[HSEsol] Sb₂SeTe₂, neutral tellurium-site vacancy (V_{Te}) in a sheet, 35 atoms per supercell: CBM depth below vacuum = 4.23 eV
[PET-OMat-S (machine-learned potential)] AlSc₂N₃ [I4/mmm], neutral antisite aluminum on the scandium sublattice (Al_{Sc}), vs. pure elements, 30 atoms/cell: ΔE_f = 1.64 eV
[DFT-PBEsol] MoWN₂ [P6₃/mmc], carbon substitutional on nitrogen (C_{N}), 1/16 substitution: substitution energy = 0.41 eV
[vdW-DF-cx] Pb2BrI3 [P3m1], neutral Pb vacancy (next to 3 Br and 3 I), 24-atom cell, from the pure elements (remark: doubtful: it includes the strain energy of another functional's geometry): ΔE_f = 3.78 eV
[DFT-PBEsol] ZnTi, (110)-oriented slab, roughly 9 Å in thickness, outermost Zn sites occupied by Al: net spin moment = 0.12 Bohr magnetons per atom
[DFT (LDA)] Cd2ZnTe3 [C2]: volume per atom = 31.3 A^3/atom
[DFT (LDA)] Nb2CAl MAX phase [P63/mmc]: density of states N(E) averaged over approximately E_F ± 0.4 eV = 0.366 states/eV per atom
[DFT-PBE] AlInSe₃ [R32], (101̄0) surface plane, 5.9 Å thick layer: mean NN distance = 2.430 Å, distance between the top and bottom atomic planes of the slab = 7.037 Å, closest atom–atom distance = 2.295 Å
[LAK] LaAl2Ge2 [P-3m1], Sb substituting for Ge, 1 in 12: density of states N(E) averaged over approximately E_F ± 0.4 eV = 0.346 states/eV per atom
[DFT-PBEsol] AuCu3-type Sn₃Y, (111) surface plane, 10.7 Å thick layer: E_surf = 0.51 J/m2
[WC] Te (tellurium) [P4/mmm]: calculated bandgap energy = 0.00 eV; vs experiment: Te (P3121): band gap 0.34 eV (crystalline Te)
[DFT-PBEsol] Sn₂V [Fddd], (010) surface plane, 9.5 Å thick layer: work function Φ = 4.18 eV
[DFT (LDA)] InGaN2 [P3m1]: calculated largest E_g near the Fermi energy = 0.357 eV, calculated highest occupied to lowest unoccupied eigenvalue gap = 0.357 eV; vs experiment: In0.5Ga0.5N (alloy, wurtzite, P63mc): band gap 1.75 eV (film, 295 K, optical absorption)
[DFT (LDA)] BiSbTeSe₂ [R3m]: BiSbTe₃–BiSbSe₃ mixing energy (R3m endmembers as reference) = -17.92 meV per atom, G_VRH = 27.45 GPa, E_Hill = 68.47 GPa, C11 = 95.85 GPa, C12 = 25.88 GPa, C13 = 30.15 GPa
[DFT (r2SCAN)] CuO (copper(II) oxide) [P4₂/mmc], hydrogen substitutional on oxygen (H_{O}), 1/16 substitution: density of states N(E) averaged over approximately E_F ± 0.4 eV = 0.503 states/eV per atom
[BLYP] O3-type sodium chromium disulfide, (112̄0) surface plane, 8.8 Å thick layer: net spin moment = 0.75 Bohr magnetons per atom
[DFT-PBEsol] SnGeSi₂O₈ [Pmmm]: directional harmonic mean hole mass ⟨1/m_h*⟩⁻¹ = 1.426 m_e, G_VRH = 137.2 GPa, E_Hill = 346.5 GPa, highest zone-center phonon frequency of the computed cell = 908.2 cm-1, Hill-averaged Poisson ratio = 0.263, speed of sound (longitudinal, polycrystalline) = 8.779 km/s
[DFT-PBEsol] CdMg₃Li₄ [R3̄m]: density of states N(E) averaged over approximately E_F ± 0.4 eV = 0.368 states/eV per atom
[AM05] Ge₃N₄ (germanium(IV) nitride) [I4̄3d], bismuth substitutional on germanium (Bi_{Ge}), 1/12 substitution (remark: doubtful: it includes the strain energy of another functional's geometry): substitution energy = 3.92 eV
[revPBE+D3(BJ)] HgSO₄ (mercuric sulfate), two-dimensional crystal: VBM depth below vacuum = 7.28 eV
[DFT-PBEsol] Y₂Si₃N₄O₃ melilite, (100) surface plane, 3.8 Å thick layer: calculated bandgap energy = 2.59 eV
[hybrid DFT (HSE06)] Sn2SeS3, sheet: VBM depth below vacuum = 7.10 eV
[DFT-PBE] Al3Ir [P63/mmc], Cu substituting for Al, 1 in 36: lattice parameter a = 5.451 Å, c-axis lattice parameter = 4.535 Å, doped-site bond distance d_avg, averaged over the 12 nearest neighbours = 2.719 Å, relative change in volume per atom = -0.285 %
[DFT (r2SCAN)] K₂Te (potassium telluride) [Fm3̄m], (111) surface plane, 4.8 Å thick layer: mean NN distance = 3.533 Å, distance between the top and bottom atomic planes of the slab = 2.290 Å, closest atom–atom distance = 3.533 Å
[rVV10] SnCuO2 [Cm]: mean interlayer distance = 9.693 Å
[PBEsol+D3] CuSbPCl [P3m1] (remark: doubtful: it includes the strain energy of another functional's geometry): enthalpy of formation = -0.19 eV per atom
[DFT-PBE] Tl₃Cl₂I [P6̄m2]: directional harmonic mean hole mass ⟨1/m_h*⟩⁻¹ = 0.423 m_e, G_VRH = 5.04 GPa, E_Hill = 13.74 GPa, C11 = 19.93 GPa, C12 = 13.61 GPa
[DFT (r2SCAN)] HfZr3N4 [Cmmm]: lattice parameter a = 6.471 Å, cell length b = 9.140 Å, c-axis lattice parameter = 3.227 Å
[DFT (LDA)] Ni₂Fe₃ [R3̄m], (0001) surface plane, 12.3 Å thick layer: work function Φ = 3.69 eV
[DFT-PBE] GaInPAs [Cm], (010) surface plane, 6.1 Å thick layer: VBM depth below vacuum = 5.05 eV
[DFT-PBE] Cd₂SSe [R3̄m], arsenic substitutional on sulfur (As_{S}), x_As = 12.5% (remark: doubtful: the cells may differ in a second way, such as a distortion that only some of them made, so their differences needn't come from the stated change): lattice parameter a = 3.981 Å, c-axis lattice parameter = 39.56 Å, doped-site bond distance d_avg, averaged over the 6 nearest neighbours = 2.799 Å, relative change in volume per atom = 1.783 %
[rVV10] SiGe [P3m1], neutral antisite silicon on the germanium sublattice (Si_{Ge}) (next to 3 Ge and 1 Si), germanium-rich, 32 atoms/cell (remark: doubtful: it includes the strain energy of another functional's geometry): ΔE_f = -0.25 eV